Calculated properties

1. HfS₃ [#11]: HSE06+D3(BJ) calculated minimum direct band gap 1.997 eV [measured: HfS3 (monoclinic ZrSe3-type, P21/m): smallest direct gap = 2.3 eV (nanostructure, UV-vis-NIR absorption)]
2. GeS₂ [#36]: r2SCAN+rVV10 atomic volume 19.8 Å^3/atom [measured: GeS2 (I-42d): volume = 22.88 Å³/atom (diffraction)]
3. Sr₃BeN₂O [#123]: HSE me* 0.32 m_0
4. CaRh₂GeP [#107]: HSE atomic volume 16.6 Å^3/atom
5. MnNbAl [#194]: HSE θD from the mean sound velocity 453.4 K
6. SiC [#65], shear strain of +6.75% between the [010] and [100] directions: rev-vdW-DF2 calculated Eg 0.00 eV [measured: unstrained SiC (6H): band gap = 3.03 eV (indirect; same value listed for 0 K and room temperature)]
7. Zr₄MgSiC₂ [#187]: SevenNet-0 (machine-learned potential) (remark: without LO-TO splitting) top zone-centre optical mode 488 1/cm
8. Nb₂Ru₃Co [#166], in the unit cell of Nb₂Fe₃Co: MACE-MPA-0 (machine-learned potential) lowest q = 0 optical phonon frequency ν_opt (minus sign if imaginary) -47.26 1/cm
9. HfTiO₄ [#109]: TPSSh calculated Eg 3.38 eV [measured: HfTiO4 (orthorhombic, Pbcn): optical gap = 3.42 eV (nanostructure, nanocrystalline sputtered film, allowed indirect transition, optical transmission)]
10. Ga₂TeSe [#99]: HSE atomic volume 23.9 Å^3/atom
11. Sr₃SSe₂ [#164], uniaxially strained by +1% along [11̄00], zero transverse strain: PET-MAD-S 1.6 (machine-learned potential) (remark: without LO-TO splitting) top zone-centre optical mode 241 1/cm
12. CsKRbIrH6 [F-43m]: r2SCAN+D3(BJ)-ATM direction-averaged optical dielectric constant 3.304, n_avg (long-wavelength limit, mean over directions) 1.818, signed birefringence (nε − nω) 0.000
13. MgPb₂S₃ [#71]: CAM-B3LYP calculated minimum direct band gap 4.387 eV
14. TaMoVCrC2 [P4mm]: HSE ΔHf -0.17 eV atom⁻¹
15. CaMgPd₂Si₂ [#164], in the unit cell of CaMgPd₂Ga₂: HSE D(E) averaged from about 0.2 eV below to about 0.2 eV above EF 0.359 states/eV per atom
16. TiMo₂ [#65]: PET-OMAD-S (machine-learned potential) Voigt–Reuss–Hill shear modulus 44.15 GPa, VRH Young's modulus 122.9 GPa, Poisson's ratio from the Hill-averaged bulk and shear moduli 0.392, polycrystalline longitudinal sound velocity 5.350 km/s, isotropic aggregate VS 2.253 km/s, θD from the mean sound velocity 305.8 K
17. Cs₂ZnSnTe₄ [#121]: vdW-DF-C09 me* 0.32 m_0
18. SnGe₃S₃Te [#6]: r2SCAN+rVV10 average distance from S to its 3 nearest neighbors 2.482 angstrom
19. Y₂Au₃Si [#166]: PET-OMat-S (machine-learned potential) K0 98 GPa
20. IrCu₂ [#71]: HSE atomic volume 12.8 Å^3/atom
21. Pt5Au [P4/mmm], +2.4% biaxial strain in the (001) plane: LDA calculated Eg 0.00 eV
22. AlB₂N₃ [#119], under an applied pressure of 1.5 GPa: MACE-MPA-0 (machine-learned potential) atomic volume 7.3 Å^3/atom
23. Ga₃P₂As [#31]: r²SCAN ΔHf -0.50 eV atom⁻¹
24. NaLi₂GaI₄ [#139]: HSE (remark: doubtful: it includes the strain energy of another functional's geometry) ΔE_mix vs. I4/mmm Na₃GaI₄ and I4/mmm Li₃GaI₄ 16.74 meV/atom